Simulation summary

MS0 predicts that SrCuPb [P6<sub>3</sub>/mmc] (remark: doubtful: it relaxed to a cell whose proportions differ from the given one's by over 8%) has a volume of 27.8 A^3/atom.

hybrid DFT (HSE06) gives NaZrPO5 [C2/c] (+2.4% biaxial strain in the (001) plane) a calculated band gap of 5.87 eV.

DFT-PBEsol gives AgBGeS4 [I-4] a volume of 19.4 A^3/atom.

HSE06+D3 predicts that CS2 [P42/mnm] has a calculated min. direct gap of 4.067 eV, an elastic modulus C<sub>11</sub> of 2.11 GPa, an elastic modulus C<sub>12</sub> of 2.36 GPa, an elastic modulus C<sub>13</sub> of 2.61 GPa, an elastic modulus C<sub>33</sub> of 4.59 GPa and an elastic modulus C<sub>44</sub> of 1.13 GPa.

DFT (r2SCAN) predicts that SrCaCoMoO<sub>6</sub> [P4/n] has a mass density of 5.297 g cm⁻³, an avg. NN distance r<sub>NN</sub> of 2.046 angstrom, an a-axis length of 5.417 angstrom and a length of lattice vector c of 8.089 angstrom.

r2SCAN-L predicts that YbPt2 [Fd-3m] has a volume of 18.5 A^3/atom. In experiments on it, the volume is 17.90 Å³/atom (diffraction).

hybrid DFT (HSE06) predicts that GeF<sub>2</sub> [P4/nmm] has a calculated min. direct gap of 4.951 eV.

hybrid DFT (HSE06) predicts that KMgCuSe<sub>2</sub> [P2/c] has a calculated band gap of 3.27 eV.

DFT (LDA) gives Sc<sub>2</sub>CoAl [P4/mmm] (remark: without LO-TO splitting) a top zone-centre optical mode of 290 1/cm.

DD-r2SCANH gives Ge<sub>2</sub>N<sub>2</sub>O [Cmc2<sub>1</sub>] a calculated band gap of 5.51 eV.

DFT (r2SCAN) predicts that HfRh5 [Cmmm] (+1% biaxial strain in the (001) plane) has an a-axis length of 3.907 angstrom, a unit-cell parameter b of 11.86 angstrom, a length of lattice vector c of 3.829 angstrom, a mass density of 12.97 g cm⁻³, an avg. NN distance r<sub>NN</sub> of 2.710 angstrom and a minimum first-shell distance around Hf of 2.735 angstrom.

MACE-MPA-0 (machine-learned potential) predicts that PuIr3B2 [P6/mmm] (+1.6% biaxial strain in the (0001) plane) has an E<sub>strain</sub> of 8.750 meV atom⁻¹ and an average in-plane normal stress (+ tensile, − compressive) of 6.363 GPa.

HSE12 gives TaMo<sub>15</sub> [Pm-3m] (+1.5% biaxial strain parallel to (001), zero out-of-plane strain) (remark: doubtful) an E<sub>strain</sub> of 14.36 meV atom⁻¹.

CAM-B3LYP gives CaAl<sub>2</sub>Te<sub>4</sub> [I422] (+3% equibiaxial strain in (110)) a calculated min. direct gap of 4.843 eV.

hybrid DFT (HSE06) predicts that Co2PdSiO4 [Fmm2] has an E<sub>f</sub> of -1.70 eV per atom.

DFT (LDA) predicts that HfFeRhIn [F-43m] (on the lattice of HfFeRhAl) has a net magnetic moment μ of 0.00 μ_B/atom.

PBEsol+DMFT gives Hf<sub>2</sub>Co<sub>3</sub>Fe [R-3m] a largest long-lived d-shell local moment in the paramagnetic state of 1.070 μB, a maximum short-time (τ = 0) d-shell moment of 2.014 μB and a QP mass enhancement of 1.834.

CHGNet 0.3.0+D3(BJ) (machine-learned potential) predicts that urea (CH<sub>4</sub>N<sub>2</sub>O) has a volume of 8.9 A^3/atom. In experiments on it, the volume is 9.11 Å³/atom (293 K, diffraction).

MACE-MPA-0 (machine-learned potential) predicts that Sc<sub>4</sub>TiTe<sub>3</sub> [Pm-3m] has a G<sub>H</sub> of 12.28 GPa, an isotropic Young's modulus in the Voigt–Reuss–Hill (VRH) scheme of 34.45 GPa, an elastic modulus C<sub>11</sub> of 131.2 GPa, an elastic modulus C<sub>12</sub> of 22.63 GPa, an elastic modulus C<sub>44</sub> of 1.27 GPa and a ν<sub>VRH</sub> of 0.402.

DFT (r2SCAN) gives HfTa<sub>4</sub>Fe [C2/m] a net magnetic moment μ of 0.06 μ_B/atom.

DFT-PBEsol gives MgCo<sub>2</sub>AsP [Fmm2] (I4mm ordering) a calculated band gap of 0.00 eV.

r2SCAN+rVV10 gives Cr4Al23 [P63/mmc] a D(E) averaged from about 0.4 eV below to about 0.4 eV above E<sub>F</sub> of 0.462 states/eV per atom.

TASK predicts that Li<sub>3</sub>PSSe<sub>3</sub> [Cm] has a calculated band gap of 2.99 eV.

DFT-PBEsol gives W<sub>4</sub>Fe<sub>5</sub>Ge [P4/mmm] a D(E) averaged from about 0.2 eV below to about 0.2 eV above E<sub>F</sub> of 0.865 states/eV per atom, a near-E<sub>F</sub> spin polarization of 50.06 % and a largest atomic spin magnetic moment of 1.727 μB.